Computed values

Within DFT (r2SCAN), SrAuZn3 in I4mm is found to have a Re(ε) at 633 nm of -18 and an ε″(633 nm) of 14.
Y2Ni3Ge4 in Cmce was studied in DFT (r2SCAN), where its atomic volume equals 16.0 Å^3/atom.
Within DFT (r2SCAN), BaCa2Pt7B2 in R-3m is found to have a partial DOS of Ba 5d states at E_F per eV and Ba atom of 0.17, a partial DOS of Ca 3d states at E_F per eV and Ca atom of 0.18, a partial DOS of Pt 5d states at E_F per eV and Pt atom of 0.14 and a partial DOS of B 2p states at E_F per eV and B atom of 0.25.
Within DFT (r2SCAN), ScAgZn4 in F-43m is found to have a Zn–Zn nearest-neighbor distance of 2.55 Å, a shortest Ag–Zn bond length of 3.00 Å and a shortest Sc–Zn bond length of 3.00 Å.
SrPbSn2Br8 in P2/m was studied in r2SCAN+rVV10, where its E_form equals -1.23 eV/atom.
Within DFT (r2SCAN), PdZn2Al in P63/mmc is found to have an optical reflectivity R at 450 nm of 57 %, an optical reflectivity R at 550 nm of 46 %, an optical reflectivity R at 633 nm of 53 % and an optical reflectivity R at 650 nm of 54 %.
Mg8PtIn2 in Immm was studied in DFT (r2SCAN), where its electric field gradient (EFG) V_zz at indium nuclei equals -4.23 ×10²¹ V/m², its indium electric field gradient (EFG) asymmetry parameter equals 0.11, its size of the In NMR quadrupolar coupling C_Q equals 79.0 MHz and its maximum indium nuclear quadrupole resonance (NQR) frequency equals 13.1 MHz.
Within DFT (r2SCAN), potassium difluorophosphate (KPO2F2) in Pnma is found to have a K/G of 2.92, a longitudinal sound velocity of 3.36 km s⁻¹, a shear sound velocity of 1.63 km s⁻¹, an average elastic wave velocity v_m of 1.83 km s⁻¹, a Debye temp. of 219 K and a κ_min of 0.60 W/m-K.
Within DFT (r2SCAN), Sc6Ir5Ag in Immm is found to have an Im ε_inter at ħω = 3 eV of 7.2 and an Im ε_inter at ħω = 5 eV of 15.
Within DFT (r2SCAN), TiTaCrRu in P4mm is found to have an electron occupation of the 3d subshell per titanium atom of 2.8, a barycentre of the filled part of the Ti 3d band referenced to the Fermi energy of -1.85 eV, an electron occupation of the 5d subshell per tantalum atom of 3.9, a barycentre of the filled part of the Ta 5d band referenced to the Fermi energy of -2.72 eV, an electron occupation of the 3d subshell per chromium atom of 5.2 and a barycentre of the filled part of the Cr 3d band referenced to the Fermi energy of -1.56 eV.
Within DFT (r2SCAN), Sc2PtP in Amm2 is found to have an atomic volume of 18.1 Å^3/atom.
PbY2CoO6 in P21/c was studied in r2SCAN+U, where its size of the Co NMR quadrupolar coupling C_Q equals 88.9 MHz and its maximum cobalt nuclear quadrupole resonance (NQR) frequency equals 17.5 MHz.
Within r2SCAN+U, BaCu(SeO3)2 in Pmn21 is found to have a mean Bader basin volume V_Bader of Ba of 24.2 Å^3, a mean Bader basin volume V_Bader of Cu of 10.2 Å^3, a mean Bader basin volume V_Bader of Se of 16.9 Å^3 and a mean Bader basin volume V_Bader of O of 14.9 Å^3.
Ti2Ga in P63/mmc was studied in DFT (r2SCAN), where its partial DOS of Ti 3d states at E_F per eV and Ti atom equals 0.93, its partial DOS of Ga 4s states at E_F per eV and Ga atom equals 0.012 and its partial DOS of Ga 4p states at E_F per eV and Ga atom equals 0.13.
Within DFT (r2SCAN), NaCu2NbS4 in Ama2 is found to have an electron band mass of 1.90 m0.
Experimentally, Fe2RuSi (Fm-3m) has a saturation moment per atom of 1.218 μB (saturation magnetization at 5 K). Within DFT (r2SCAN), Fe2RuSi in F-43m is found to have a magnetic moment per atom of 1.30 μB per atom.